First-principles data

Q: What does PBE give for PtNi3Si8 (R-3m)?
A: The formation energy is -0.35 eV/atom.

Task: estimate the PBEsol result for Ru2CoAg (Pmmm, no. 47).
Answer: magnetic moment 0.25 μB/atom

Q: What does HSE06@PBE give for SnGeO4 (I-4) (on the lattice of SnSiO4)?
A: The calculated band gap is 4.40 eV.

Task: estimate the WC result for Pb2FeTaO6 (P4/mmm, no. 123) (remark: not the ground state; doubtful: it includes the strain energy of another functional's geometry).
Answer: formation energy -1.78 eV/atom

Task: estimate the PBE+D3(BJ) result for BiVC2 (P63mc).
Answer: volume 16.6 Å³/atom

Task: estimate the PBE result for PtCu (Pm-3m, no. 221) (remark: doubtful: it includes the strain energy of another functional's geometry).
Answer: energy relative to the Amm2 structure -138.2 meV/atom

Task: estimate the PET-OMat-S (machine-learned potential) result for 4H-ZnS (initialized in the P63mc phase).
Answer: formation energy -0.82 eV/atom
When ZnS (phase not stated) is measured, the formation enthalpy is -205.3 kJ/mol, or -1.064 eV/atom (298 K).

Q: What does vdW-DF-C09 give for CdSnTeSe (P-6m2, no. 187)?
A: The volume is 35.6 Å³/atom.

Q: What does PET-OMAD-S (machine-learned potential) give for BaSrBi2Sb2 (Cm)?
A: The shear modulus (Hill average) is 13.01 GPa and the Young's modulus (Hill average) is 34.17 GPa.

Q: What does MACE-MPA-0 (machine-learned potential) give for face-centered cubic Ti?
A: The elastic constant C11 is 122.5 GPa, the elastic constant C12 is 128.2 GPa and the elastic constant C44 is 68.64 GPa.

Q: What does PBEsol give for Pb2STe (R-3m, no. 166)?
A: The calculated smallest direct gap is 0.436 eV.

Task: estimate the r²SCAN result for Rb2NiV2O7 (P21212, no. 18).
Answer: largest spin moment on one atom 1.670 μB

Q: What does PBEsol give for a two-dimensional (2D) nanosheet of GeBr2?
A: The lowest optical phonon at the zone centre (negative if imaginary) is 64.93 cm⁻¹.

Q: What does PBE give for Co5B2Si2 (P63/mmc, no. 194)?
A: The formation energy is -0.13 eV/atom.

Task: estimate the PBEsol result for InGaZnO4 (R3m).
Answer: density 6.357 g/cm³, mean distance to the nearest neighbour 1.985 Å, lattice constant a 3.318 Å, lattice constant c 25.80 Å and shortest distance from Ga to another atom 1.916 Å
When InGaZnO4 (R-3m) is measured, the density is 6.1 g/cm³ (single crystal, epitaxial film, X-ray reflectivity).

Q: What does AM05 give for Pd3P (Pnma) (+1.6% uniaxial strain along [010])?
A: The density of states within about 0.4 eV of the Fermi level is 0.385 states/eV per atom.

Q: What does PBE give for a sheet of VS2?
A: The largest spin moment on one atom is 0.882 μB, the density of states within about 0.2 eV of the Fermi level is 0.297 states/eV per atom and the spin polarisation near the Fermi level is -13.88 %.

Task: estimate the r²SCAN result for LaAuAl3 (I4mm, no. 107) (keeping the LaCuAl3 lattice).
Answer: density of states within about 0.2 eV of the Fermi level 0.232 states/eV per atom

Task: estimate the r²SCAN result for In2GaP3 (P3m1, no. 156) (under biaxial strain of +2% in the (0001) plane, other dimensions fixed).
Answer: calculated smallest direct gap 0.627 eV

Task: estimate the PBEsol result for Ca6MnN5 (P63/mcm, no. 193) (ferromagnetic (0001) planes stacked antiferromagnetically).
Answer: lattice constant a 6.156 Å, lattice constant c 12.20 Å, density 3.032 g/cm³ and mean distance to the nearest neighbour 2.176 Å
In experiments on Ca6MnN5 (P63/mcm), a = 6.227, c = 12.312 Å (powder X-ray diffraction).

Q: What does HSE06@PBE give for rock-salt MgS (Fm-3m, no. 225)?
A: The calculated band gap is 3.90 eV.

Task: estimate the PBEsol result for KP2 (Fd-3m, no. 227).
Answer: volume 19.4 Å³/atom

Task: estimate the SevenNet-0 (machine-learned potential) result for B2 CoAl (Pm-3m, no. 221).
Answer: shear modulus (Hill average) 74.88 GPa, Young's modulus (Hill average) 198.9 GPa, elastic constant C11 251.2 GPa, elastic constant C12 163.8 GPa, elastic constant C44 107.4 GPa and Poisson's ratio (Hill average) 0.328
When it is measured, the Young's modulus is 300 GPa (B2, 250 K).

Task: estimate the PBEsol result for La2YAlO6 (P4/mmm, no. 123).
Answer: electron effective mass 0.63 m_e

Task: estimate the PBEsol result for Sr2ZnMoO6 (Fm-3m, no. 225) (at p = 2 GPa) (remark: doubtful).
Answer: volume 12.2 Å³/atom
Experiment gives Sr2ZnMoO6 (I4/m) at ambient pressure a volume of 12.46 Å³/atom (diffraction).

Q: What does PBE+D3(BJ) give for SnWS2Se2 (P3m1)?
A: The volume is 20.9 Å³/atom.

Q: What does SevenNet-l3i5 (machine-learned potential) give for InGaAl2O6 (R3, no. 146)?
A: The formation energy is -2.31 eV/atom.

Task: estimate the revPBE+D3(BJ) result for Ba3Ca3AlBiO2 (P-4m2, no. 115) (remark: doubtful).
Answer: density of states within about 0.2 eV of the Fermi level 0.190 states/eV per atom

Task: estimate the LDA result for cubic SrHfO3 (Pm-3m, no. 221) (remark: doubtful: it includes the strain energy of another functional's geometry).
Answer: formation energy -3.67 eV/atom
Experimentally, SrHfO3 (Pnma) has a formation enthalpy of -426.26 kcal/mol (298 K).

Q: What does PBEsol give for BaSrZr2O6 (Amm2, no. 38) ((001) in-plane biaxial strain of -1%)?
A: The energy relative to the unstrained cell is 3.023 meV/atom and the mean in-plane stress, positive in tension is -3.171 GPa.

Task: estimate the PET-MAD-S 1.6 (machine-learned potential) result for InB4N5 (R3m, no. 160).
Answer: elastic constant C11 638.3 GPa, elastic constant C12 128.4 GPa, elastic constant C13 112.7 GPa, elastic constant C33 502.5 GPa and elastic constant C44 -10.61 GPa

Task: estimate the MACE-MPA-0 (machine-learned potential) result for hexagonal WO3 (P6/mmm, no. 191) (+1% uniaxial strain parallel to [11-20]).
Answer: energy relative to the unstrained cell 1.482 meV/atom and uniaxial stress, positive in tension 3.027 GPa